At the vdW-DF-cx level, CuMnO2 (P-1) (+2.4% biaxial strain in the (100) plane) shows a magnetic moment of 0.00 μB per atom. At the HSE06@PBE level, gallium tantalate (No. 152) shows a theoretical smallest direct gap of 6.528 eV. According to DFT (PBEsol), CaPbZr2O6 (I-42m) (on the lattice of SrPbZr2O6) (remark: doubtful) has an electron effective mass of 0.50 electron masses. At the DFT (r2SCAN) level, InP (P-6m2) (remark: doubtful: it includes the strain energy of another functional's geometry) shows an energy relative to the zinc blende structure of 484.3 meV/atom. At the vdW-DF-cx level, ScLuSi$_2$O$_7$ (No. 5) shows a volume of 12.0 Å³ per atom. At the DFT (PBEsol) level, Ga$_2$InSc$_3$N$_6$ (No. 156) (-3.6% equibiaxial strain in (0001), other strain components zero) shows a lowest optical phonon at the zone centre (negative if imaginary) of 85.75 cm⁻¹, a mean electronic relative permittivity of 9.375 and a long-wavelength refractive index (mean over directions) of 3.062. Measurements on Mn2O3 (Pbca) find an ordered moment of 4.2 μB (for Mn, 2 K, neutron powder diffraction). At the DFT (PBE) level, manganese sesquioxide (No. 63) shows a density of states within about 0.4 eV of the Fermi level of 0.452 states/eV per atom, a spin polarisation near the Fermi level of 38.86 % and a largest spin moment on one atom of 3.790 μB. According to revPBE, AlYN$_2$ (No. 156) has an electron effective mass of 0.31 electron masses. Experimentally, GaAs (P63mc) has a highest zone-centre phonon of 267 cm⁻¹ (nanostructure, Raman scattering at room temperature). According to DFT-LDA, wurtzite gallium(III) arsenide ((0001) plane strained biaxially by +1.2%) (remark: without LO-TO splitting) has a highest zone-center phonon of 267 cm⁻¹. At the PET-OMat-S (machine-learned potential) level, Sc$_2$AlN$_3$ (No. 71) shows a lowest optical phonon at the zone centre (negative if imaginary) of 23.88 cm⁻¹. According to DFT-LDA, Zn$_4$SSe$_2$Te (No. 82) has a hole mass (harmonic mean over directions) of 0.198 m_e. According to rev-vdW-DF2, FeRuBi$_2$O$_6$ (No. 25) (+1% equibiaxial strain in (100), other strain components zero) (remark: doubtful) has a mean distance to the nearest neighbour of 2.001 Å, a shortest distance from O to its first shell of neighbours of 1.845 Å and a longest distance from O to its first shell of neighbours of 2.266 Å. At the DFT (PBE) level, PbTiSr$_2$O$_6$ (No. 87) (remark: doubtful: it includes the strain energy of another functional's geometry) shows a formation energy of -2.37 eV per atom. According to PET-OMat-S (machine-learned potential), HgCdSTe (No. 3) (remark: without LO-TO splitting) has a highest zone-center phonon of 274 cm⁻¹. According to DFT (PBE), Al$_5$PAs$_2$Sb$_2$ (No. 8) (uniaxial [001] strain of -1.2%) has an electron effective mass of 0.37 electron masses. According to DFT-LDA, ordered Si$_{0.5}$Ge$_{0.5}$ (No. 194) has a volume of 17.2 Å³ per atom. At the PBE+U level, Cr$_3$VLi$_4$O$_8$ (No. 5) shows a largest spin moment on one atom of 2.910 μB. According to PBE+D3(BJ), Sn2I3Br3 (Pm) has a density of 4.868 g/cm³, a mean distance to the nearest neighbour of 2.886 Å, a lattice constant a of 6.860 Å, a lattice constant b of 7.001 Å, a lattice constant c of 6.979 Å and a β of the conventional cell of 119.2 °. At the HSE06@PBE level, LiGaCl4 (C2/m) (+3% uniaxial strain along [010]) shows a theoretical band gap of 4.42 eV. According to PBE0@PBE, lithium aluminum oxide (No. 92) ((001) plane strained biaxially by -0.8%) has a theoretical band gap of 7.26 eV. In the lab, Ga2O3 (R-3c) shows a smallest direct gap of 5.3 eV (α (corundum)). At the HSE06@PBE level, alpha-Ga2O3 (R-3c) shows a theoretical smallest direct gap of 4.639 eV. According to MACE-MPA-0 (machine-learned potential), Sr2RuNbO6 (I4/m) (+1.5% biaxial strain in the (001) plane) has a volume of 13.3 Å³ per atom. At the DFT (r2SCAN) level, ZnMg$_2$O$_3$ (No. 164) ((0001) plane strained biaxially by -1.2%) shows a strain normal to the (0001) plane of 0.588 %. At the MACE-MPA-0 (machine-learned potential) level, Ru$_2$SrBaO$_6$ (No. 38) shows a volume of 13.2 Å³ per atom.